vdW-DF-cx run on BiInCo4 (P-6m2), at a pressure of 3 GPa finished: electronic density of states near the Fermi level (within about 0.2 eV) = 1.617 states/eV per atom, spin polarisation near the Fermi level = -55.15 %, maximum site-projected spin moment = 1.077 μ_B
PBE run on Ni3Co3Mn2 (P-4m2) (remark: doubtful: it includes the strain energy of another functional's geometry) finished: formation enthalpy = 0.03 eV per atom
GFN1-xTB (tight binding) run on 2H-indium arsenide, +1% (0001) biaxial strain finished: E_strained − E_unstrained = 1.545 meV atom⁻¹, mean in-plane stress σ∥ (positive = tensile) = 0.888 GPa
PET-MAD-S 1.6+D3(BJ) (machine-learned potential) run on Hg2Cd3S3Se2 (R3m), -1.5% (0001) biaxial strain (remark: without LO-TO splitting) finished: top zone-centre optical mode = 295 1/cm
PBE run on AgCo (P6_3/mmc), moments aligned ferromagnetically finished: formation enthalpy = 0.44 eV per atom
PBEsol run on BaSr2Ru3O9 (P4/mmm), +0.5% biaxial strain in the (100) plane finished: spin polarisation near the Fermi level = 0.24 %, mean in-plane stress σ∥ (positive = tensile) = 1.881 GPa
PBEsol run on NaKH2O2 (Pm) finished: crystallographic density Dx = 2.022 g/cc, avg. NN distance rNN = 1.461 Å, cell length a = 3.875 Å, unit cell dimension b = 3.833 Å, unit cell dimension c = 5.527 Å, lattice angle β of the conventional cell = 106.0 °
WC run on bcc iron (Im-3m) finished: total magnetic moment per atom = 2.15 μB/atom [experimental value: saturation moment per atom = 2.22 μB (ground state)]
PBE run on ordered Si0.5Sn0.5 (R3m) finished: electronic density of states near the Fermi level (within about 0.2 eV) = 0.111 states/eV per atom
PBE run on rock salt aluminum nitride finished: energy difference ΔE with respect to the wurtzite phase = 172.1 meV atom⁻¹
MACE-MPA-0 (machine-learned potential) run on VCoN2Cl2 (P-6m2) (remark: doubtful: it includes the strain energy of another functional's geometry) finished: formation enthalpy = -0.20 eV per atom
PBE run on isoferroplatinum (FePt3) (remark: not the ground state) finished: V/N = 14.9 A^3/atom [experimental value: volume = 14.42 Å³/atom (diffraction)]
PBE run on ordered MnSe0.5Te0.5 (P3m1) (remark: not the ground state) finished: formation enthalpy = -0.20 eV per atom
PBE run on AgRbCl2 (P-3m1) finished: effective mass of electrons = 0.38 m₀
SCAN run on GaP (gallium phosphide) (P4/mmm) finished: calculated energy band gap = 0.00 eV [experimental value: GaP (F-43m): band gap = 2.27 eV]
PBE run on rock salt nickel oxide (remark: not the ground state) finished: total magnetic moment per atom = 0.77 μB/atom
PBEsol run on In3P2As (Imm2) (remark: without LO-TO splitting) finished: top zone-centre optical mode = 322 1/cm
PBE run on GaSb (gallium antimonide) finished: Vickers hardness HV from an empirical formula = 4.317 GPa, longitudinal acoustic velocity (polycrystalline average) = 3.956 km s⁻¹, polycrystalline transverse sound velocity = 2.324 km s⁻¹, Debye temperature derived from elastic moduli = 246.7 K [experimental value: Knoop hardness = 4.41 GPa, longitudinal speed of sound = 4.3 km/s, transverse speed of sound = 2.52 km/s, Debye temperature = 266 K]
PET-MAD-S 1.6 (machine-learned potential) run on Al2LaGe2 (P-3m1), +1.5% biaxial strain parallel to (0001), zero out-of-plane strain (remark: without LO-TO splitting) finished: top zone-centre optical mode = 277 1/cm
LAK run on AlTi2C MAX phase (P6_3/mmc) (remark: doubtful: it includes the strain energy of another functional's geometry) finished: formation enthalpy = -0.76 eV per atom
PBE run on InLi3O2 (R-3m) finished: V/N = 15.7 A^3/atom
PBEsol run on VYS6, sheet, biaxial in-plane strain ε = +2.4% (remark: doubtful) finished: E_strained − E_unstrained = 5.956 meV atom⁻¹, mean in-plane 2D stress (positive = tensile) = 2.073 N/m
PBEsol run on monoclinic lithium metatitanate, +2% (100) biaxial strain finished: reciprocal of the direction-averaged inverse hole effective mass = 1.248 m₀
r2SCAN+SOC run on zinc blende niobium nitride finished: electronic density of states near the Fermi level (within about 0.2 eV) = 0.656 states/eV per atom, average band velocity magnitude at EF = 3.801 10⁵ m/s
LDA run on MoReSe4 (R3m) (remark: doubtful: the smearing may have much effect on the result) finished: maximum site-projected spin moment = 0.000 μ_B
r2SCAN run on Cu3Ag3Sn2 (P4mm), -1.5% biaxial strain in the (001) plane finished: strain along the (001) plane normal = 2.677 %
r2SCAN run on MnSrB3O7 (Cmme) finished: total magnetic moment per atom = 0.33 μB/atom
HSE06 run on chalcopyrite silver aluminum selenide finished: calculated energy band gap = 2.25 eV [experimental value: band gap = 2.55 eV (chalcopyrite)]
PET-OMat-S (machine-learned potential) run on Sn2Au2Ag3Pd (Pm), +0.5% (010) biaxial strain finished: V/N = 19.0 A^3/atom
PBE run on ZnSnO3 (zinc metastannate) (R32), -3.6% (0001) biaxial strain finished: V/N = 11.4 A^3/atom
rigid-ion Morse (force field) run on Zr2SrBaO6 (P4/mmm), +2% (001) biaxial strain finished: E_strained − E_unstrained = 14.55 meV atom⁻¹, mean in-plane stress σ∥ (positive = tensile) = 7.576 GPa
PBEsol run on PbNiS2 (P-3m1) finished: formation enthalpy = -0.31 eV per atom